Calculated properties

DFT-HSE06 predicts that cubic InScLi$_{2}$I$_{6}$ (space group Fm$\bar{3}$m) has a computed E$_{g}$ (direct) of 2.540 eV. DFT-HSE06 gives rhombohedral zirconium nitride chloride (space group R$\bar{3}$m) (-4.5% biaxial strain in the (0001) plane) a computed E$_{g}$ (direct) of 3.724 eV. Experimentally, unstrained ZrNCl (R-3m) has a smallest direct gap of 3.4 eV (at an unstated temperature, by optical absorption). Stillinger-Weber (force field) predicts that Cd8SSeTe6 (space group Pmm2, no. 25) (under biaxial strain of -1% in the (100) plane) has an energy difference ΔE with respect to the unstrained lattice of 1.708 meV per atom and a mean biaxial stress (tension positive) of -0.850 GPa. r2SCAN+rVV10 predicts that pyrochlore Sb$_{2}$Mn$_{2}$O$_{7}$ (remark: not the ground state) has a hole effective mass (harmonic mean over directions) of 4.155 m₀ and a largest atomic spin magnetic moment of 2.488 μB.